Calculated properties

We ran MS2 on chalcopyrite zinc germanium diarsenide and found that its lattice parameter a is 5.637 Å and its c-axis length is 11.127 Å. As measured, it has a = 5.67, c = 11.14 Å (chalcopyrite).
We ran PBE on cubic Ir2 Lu1 (Fd-3m, No. 227) and found that its lattice parameter a is 7.514 Å. As measured, it has a = 7.453 Å (diffraction).
When cubic Ge1 Mn1 Ru2 (Fm-3m, No. 225) is calculated with optB86b-vdW, the lattice parameter a is 5.964 Å. Experimentally, it has a = 5.985 Å (L21, 298 K).
When monoclinic InCl<sub>3</sub> (indium trichloride) (C2/m, No. 12) is calculated with PBEsol, the lattice parameter a is 6.456 Å, the unit-cell parameter b is 11.175 Å, the c-axis length is 6.705 Å and the lattice parameter β is 107.70 deg. Experiment gives it a = 6.415, b = 11.09, c = 6.292 Å (229.99 K, X-ray diffraction, on the paper's own axes).
When trigonal S1 Se1 Zr1 (P3m1, No. 156) is calculated with PBEsol, the lattice parameter a is 3.679 Å and the c-axis length is 6.024 Å.
When rhombohedral Li<sub>2</sub>BeF<sub>4</sub> (dilithium tetrafluoroberyllate) (R-3, No. 148) is calculated with vdW-DF3-opt2, the lattice parameter a is 13.335 Å and the c-axis length is 8.927 Å. Experimentally, it has a = 13.281, c = 8.888 Å (X-ray diffraction).
When tetragonal TbVO<sub>4</sub> (terbium orthovanadate) (I4<sub>1</sub>/amd, No. 141) is calculated with optB88-vdW, the lattice parameter a is 7.183 Å and the c-axis length is 6.324 Å. Measurements on it find a = 7.166, c = 6.317 Å (zircon, powder x-ray diffraction).
We ran BEEF-vdW on rhombohedral Cr<sub>2</sub>O<sub>3</sub> (chromium sesquioxide) (R-3c, No. 167) and found that its lattice parameter a is 4.993 Å and its c-axis length is 13.812 Å. Measurements on it find a = 4.953, c = 13.578 Å (diffraction).
When Ti2SnC MAX phase (P63/mmc) is calculated with SCAN, the lattice parameter a is 3.159 Å and the c-axis length is 13.636 Å. In the lab, it shows a = 3.16, c = 13.68 Å.
We ran HSE06 on orthorhombic barium diiodide (Pnma, No. 62) and found that its lattice parameter a is 8.946 Å, its unit-cell parameter b is 5.396 Å and its c-axis length is 10.816 Å. Experiment gives it a = 8.922, b = 5.304, c = 10.695 Å (quoted from Brackett et al., on the paper's own axes).
When cubic Co2 Ga1 Ti1 (Fm-3m, No. 225) is calculated with AM05, the lattice parameter a is 5.747 Å. In experiments on it, a = 5.85 Å (Heusler).
When full-Heusler Fe<sub>2</sub>VSn is calculated with RPBE, the lattice parameter a is 6.078 Å. As measured, it has a = 5.959 Å (diffraction).
We ran r2SCAN+D3 on claudetite I (arsenious oxide) and found that its lattice parameter a is 4.538 Å, its unit-cell parameter b is 12.901 Å, its c-axis length is 6.705 Å and its lattice parameter β is 127.87 deg. When it is measured, a = 4.546, b = 13.001 Å (X-ray diffraction, on the paper's own axes).
When rock-salt TmTe (Fm-3m) (4f electrons in the valence) is calculated with HSE06, the lattice parameter a is 6.413 Å. In the lab, TmTe (Fm-3m) shows a = 6.354 Å (rocksalt).
We ran optB86b-vdW on alpha-aluminium oxide hydroxide and found that its lattice parameter a is 9.464 Å, its unit-cell parameter b is 2.858 Å and its c-axis length is 4.401 Å. As measured, it has a = 9.421, b = 2.845, c = 4.401 Å (diffraction, on the paper's own axes).
When cubic Ba4 Na1 O12 Sb3 (Im-3m, No. 229) is calculated with r2SCAN0, the lattice parameter a is 8.237 Å. In experiments on it, a = 8.221 Å (cubic).